With optB88-vdW, we obtain for pyrite-type ruthenium disulfide an atomic volume of 15.2 Å^3/atom. Experiment gives RuS2 (Pa-3) a volume of 14.72 Å³/atom (diffraction).

With RPBE, we obtain for L12 FePt3 in Pm-3m a spin magnetic moment of Fe of 3.38 μB and a spin magnetic moment of Pt of 0.00 μB. When FePt3 (Pm-3m) is measured, the ordered moment is 3.3 μB (for Fe).

Calculations on FeBr2 in P-3m1 with GGA-PBE yield a theoretical energy gap of 0.00 eV.

With revPBE+D3, we obtain for BiGdPd in F-43m, #216 a shear modulus (isotropic average) of 40.9 GPa, an aggregate Young's modulus of 106 GPa, an isotropic Poisson's ratio of 0.296, an elastic tensor component C11 of 142 GPa, an elastic tensor component C12 of 58.9 GPa and an elastic tensor component C13 of 58.9 GPa. When BiGdPd (F-43m) is measured, the Young's modulus is 102 GPa (half-Heusler, polycrystal, spark plasma sintered, PEM).

With DFT-LDA, we obtain for klockmannite copper(II) selenide in P6_3/mmc, #194 an atomic volume of 18.7 Å^3/atom. When it is measured, the volume is 19.31 Å³/atom (diffraction).

With HSE, we obtain for geikielite (MgTiO3) in R-3 a B_0 of 181 GPa. Experiment gives it a bulk modulus of 161 GPa (single crystal, high-pressure single-crystal X-ray diffraction).

Calculations on Mn5Si3-type Zr5Si3 in P63/mcm with HSE yield a formation energy from the elements of -0.93 eV per atom. Experimentally, it has a formation enthalpy of -576.1 kJ/mol (hexagonal).

Calculations on CdCsTe3Tm in Cmcm, #63 with SCAN yield an atomic volume of 37.2 Å^3/atom. In experiments on it, the volume is 36.54 Å³/atom (293 K, diffraction).